With DFT (r2SCAN), we obtain for Cu2Ru4Ta3Ti3 (space group P-3m1) an a-axis length of 4.376 Å and a lattice parameter c of 10.80 Å.
Calculations on an In dopant on a Sn site (InSn) in chalcopyrite SnBeAs2 (x_In = 25%) with DFT (r2SCAN) yield an a-axis length of 5.587 Å, a lattice parameter c of 11.37 Å, an average distance from the dopant site to its 4 nearest neighbors of 2.624 Å and a change in average atomic volume of -0.286 %.
With DFT-PBE, we obtain for an In dopant on a Tl site (InTl) in TlPd2Li (space group I4/mmm) (1 out of 8) an a-axis length of 4.190 Å, a lattice parameter c of 7.539 Å, an average distance from the dopant site to its 12 nearest neighbors of 2.842 Å and a change in average atomic volume of -0.491 %.
Calculations on VMnCS (space group P3m1) with DFT-PBEsol yield an a-axis length of 2.919 Å and a lattice parameter c of 11.29 Å.
With r2SCAN+D3(BJ), we obtain for VWS2Se2 (space group P3m1) an a-axis length of 3.239 Å and a lattice parameter c of 12.54 Å.
With DFT-PBE, we obtain for Ca2Si (space group Fm-3m) an a-axis length of 7.170 Å, a density ρ of 1.951 g cm⁻³, an average nearest-neighbor distance of 3.105 Å and a mean separation ⟨d⟩ between calcium and its 4 closest neighbors of 3.105 Å. When Ca2Si (Pnma) is measured, the density is 2.12 g/cm³ (X-ray).
Calculations on Al3In3As5Sb (space group Cm) with DFT-PBE yield an a-axis length of 14.08 Å, a unit-cell edge length b of 4.274 Å and a lattice parameter c of 12.09 Å.
With r2SCAN+D3(BJ), we obtain for a Nb dopant on a W site (NbW) (next to 6 Te) in WSeTe (space group P-6m2) (1 out of 8) an a-axis length of 3.421 Å, a lattice parameter c of 13.69 Å, an average distance from the dopant site to its 6 nearest neighbors of 2.760 Å and a change in average atomic volume of 1.186 %.
With DFT-PBE, we obtain for In substituting for Sn in rutile SnO2 (space group P42/mnm) (1 in 8) an a-axis length of 4.851 Å, a lattice parameter c of 3.250 Å, an average distance from the dopant site to its 6 nearest neighbors of 2.165 Å and a change in average atomic volume of 1.674 %.
Calculations on a sheet of Hf2SeSTe2 with DFT-PBE yield an a-axis length of 3.829 Å, an average nearest-neighbor distance of 2.688 Å, a vertical height h between the lowest and highest atoms of 3.398 Å, a mean separation ⟨d⟩ between selenium and its 3 closest neighbors of 2.684 Å and a mean separation ⟨d⟩ between sulfur and its 3 closest neighbors of 2.544 Å.
Calculations on a Ge dopant on a P site (GeP) in BaPS3 (space group P2_1/c) (x_Ge = 12.5%) with DFT-PBEsol yield an a-axis length of 6.664 Å, a unit-cell edge length b of 7.699 Å, a lattice parameter c of 11.81 Å, an average distance from the dopant site to its 4 nearest neighbors of 2.251 Å and a change in average atomic volume of 0.944 %.
Calculations on AlScCu2O4 (space group P2/m) with DFT-PBEsol yield an a-axis length of 5.287 Å, a unit-cell edge length b of 3.027 Å and a lattice parameter c of 5.903 Å.
Calculations on WMo2 (space group P-3m1) with DFT (LDA) yield an a-axis length of 4.412 Å, a lattice parameter c of 2.700 Å, a density ρ of 13.71 g cm⁻³, an average nearest-neighbor distance of 2.699 Å and a minimum distance between any two atoms of 2.699 Å.
Calculations on a Cl dopant on an O site (ClO) (next to 2 Ge and 1 Sn) in ordered Ge0.5Sn0.5O2 (space group Cmmm) (1 out of 16) with DFT-PBEsol yield an a-axis length of 6.456 Å, a unit-cell edge length b of 6.858 Å, a lattice parameter c of 3.139 Å, an average distance from the dopant site to its 3 nearest neighbors of 2.420 Å and a change in average atomic volume of 7.285 %.
With r2SCAN+rVV10, we obtain for a Mo dopant on a Sn site (MoSn) (next to 6 S) in SnSSe (space group P3m1) (1 out of 8) an a-axis length of 3.749 Å, a lattice parameter c of 11.97 Å, an average distance from the dopant site to its 6 nearest neighbors of 2.455 Å and a change in average atomic volume of -1.824 %.
Calculations on IrCoAl2 (space group P4/mmm) with DFT-PBEsol yield an a-axis length of 2.922 Å and a lattice parameter c of 5.792 Å.
Calculations on a Zr dopant on a Hf site (ZrHf) in MoSi2-type CuHf2 (10% Zr-doped, under -0.8% (001) epitaxial strain) with DFT-PBEsol yield an a-axis length of 3.109 Å, a lattice parameter c of 11.15 Å, an average distance from the dopant site to its 12 nearest neighbors of 2.999 Å and a change in average atomic volume of 0.203 %.
Calculations on Cu2Na2TeO6 (space group C2/m) with DFT (r2SCAN) yield an a-axis length of 5.777 Å, a unit-cell edge length b of 8.648 Å and a lattice parameter c of 5.939 Å. As measured, it has a = 5.702, b = 8.657, c = 5.939 Å (295 K, neutron powder diffraction, on the paper's own axes).
Calculations on substitutional Fe (FeCu) in Cu (space group Fm-3m) (1 out of 27) with DFT-PBE (remark: doubtful: the k-mesh, or the interpolation on it, may be too coarse) yield an a-axis length of 3.645 Å and a change in average atomic volume of 0.163 %.
Calculations on ordered GaP0.5Sb0.5 (space group P3m1) with DFT-PBE yield an a-axis length of 4.131 Å, a lattice parameter c of 6.836 Å, a density ρ of 4.802 g cm⁻³, an average nearest-neighbor distance of 2.470 Å and a mean separation ⟨d⟩ between phosphorus and its 4 closest neighbors of 2.465 Å.
Calculations on a N dopant on a C site (NC) (site 6 of 6) in SnSi5C6 (space group P3m1) (1 out of 24) with DFT-PBEsol yield an a-axis length of 3.148 Å, a lattice parameter c of 15.60 Å, an average distance from the dopant site to its 4 nearest neighbors of 2.026 Å and a change in average atomic volume of -0.480 %.
Calculations on a Ga dopant on a Ru site (GaRu) in SnRuSr2O6 (space group I4/m) (1 out of 4) with DFT-PBEsol yield an a-axis length of 5.572 Å, a lattice parameter c of 8.088 Å, an average distance from the dopant site to its 6 nearest neighbors of 1.993 Å and a change in average atomic volume of -0.506 %.
Calculations on a Zr dopant on a Sn site (ZrSn) (site 2 of 3) in Sn3HfO8 (space group Pmmm) (1 out of 6) with DFT (r2SCAN) yield an a-axis length of 3.212 Å, a unit-cell edge length b of 6.783 Å, a lattice parameter c of 6.789 Å, an average distance from the dopant site to its 6 nearest neighbors of 2.099 Å and a change in average atomic volume of 0.823 %.
With DFT-PBEsol, we obtain for Al2InP2As (space group Imm2) an a-axis length of 3.997 Å, a unit-cell edge length b of 12.04 Å and a lattice parameter c of 5.668 Å.
With DFT (r2SCAN), we obtain for NaCu2 (space group Fd-3m) an a-axis length of 7.142 Å.
Calculations on a Sr dopant on a K site (SrK) in antifluorite PtK2Cl6 (1 out of 8) with DFT-PBEsol yield an a-axis length of 9.625 Å, an average distance from the dopant site to its 12 nearest neighbors of 3.276 Å and a change in average atomic volume of -2.635 %.
With DFT-PBEsol, we obtain for P substituting for C (site 1 of 2) in Si3C2Ge (space group P21) (1 in 8) an a-axis length of 4.809 Å, a unit-cell edge length b of 4.807 Å, a lattice parameter c of 7.569 Å, an average distance from the dopant site to its 4 nearest neighbors of 2.238 Å and a change in average atomic volume of 4.588 %.
Calculations on Pb2ZrTiO6 (space group P4mm) with DFT-PBE yield an a-axis length of 5.672 Å and a lattice parameter c of 4.434 Å.
With DFT (r2SCAN), we obtain for a N dopant on an O site (NO) (next to 2 Ca and 2 Zn) in Zn3CaO4 (space group Amm2) (x_N = 6.25%) an a-axis length of 3.361 Å, a unit-cell edge length b of 7.880 Å, a lattice parameter c of 8.330 Å, an average distance from the dopant site to its 4 nearest neighbors of 2.076 Å and a change in average atomic volume of 0.620 %.
Calculations on ordered Si0.5Ge0.5 (space group Cm) with DFT-PBE yield an a-axis length of 13.16 Å, a unit-cell edge length b of 3.967 Å and a lattice parameter c of 5.612 Å.
Calculations on C substituting for N in Ca2N (space group R-3m) (8.33% C) with DFT-PBEsol yield an a-axis length of 3.580 Å, a lattice parameter c of 19.11 Å, an average distance from the dopant site to its 6 nearest neighbors of 2.453 Å and a change in average atomic volume of 1.587 %.
Calculations on a Cl dopant on an O site (ClO) (site 2 of 4) in Ca2GeO4 (space group P2_1/c) (1 out of 16) with DFT-PBEsol yield an a-axis length of 5.934 Å, a unit-cell edge length b of 8.562 Å, a lattice parameter c of 9.220 Å, a ⟨dNN⟩ at the dopant site of 2.630 Å and a change in average atomic volume of 5.325 %.